Computed values

| formula | space group | system | theory | remark | result | measured |
|---|---|---|---|---|---|---|
| gahnite (ZnAl₂O₄) | - | - | DFT-PBEsol | - | mean electronic relative permittivity 3.456; long-wavelength refractive index (mean over directions) 1.859; birefringence (extraordinary less ordinary index) 0.000 | refractive index 1.798 (gahnite, single crystal, at 589 nm, nearly pure natural gemstone) |
| MoSSe | Imm2, No. 44 | sheet, 1 monolayer | SCAN | - | electron affinity 4.05 eV | - |
| CrBr₃ (chromium bromide) | R3̄, No. 148 | sheet, N = 2 layers | DFT-PBE | - | electron affinity 4.68 eV | - |
| diamond-cubic Ge | Fd3̄m, No. 227 | - | GFN1-xTB (tight binding) | - | volume 24.4 Å³/atom | volume 22.64 Å³/atom (298 K, diffraction) |
| Si₃CGe₂ | P3m1, No. 156 | neutral Ge monovacancy (V_Ge) (site 2 of 2), 24-site supercell | GFN1-xTB (tight binding) | - | density of states within about 0.4 eV of the Fermi level 0.303 states/eV per atom | - |
| NiO (nickel oxide) | Fm3̄m, No. 225 | substitutional Li impurity at the Ni site (Li_Ni), dopant: Li, 12.5% | DFT (LDA) | not the ground state; doubtful | largest spin moment on one atom 1.363 μB | - |
| PtAsBr | P3m1, No. 156 | sheet, N = 3 layers | DFT-PBEsol | doubtful | electron affinity 3.97 eV | - |
| LiF (lithium fluoride) | Fm3̄m, No. 225 | (110) slab, t_film = 21.3 Å | DFT-PBEsol | - | electron affinity 0.95 eV | LiF (Fm-3m): electron affinity 1 eV (nanostructure, 15 nm nanocrystalline film on Si(001), not epitaxial, (e) |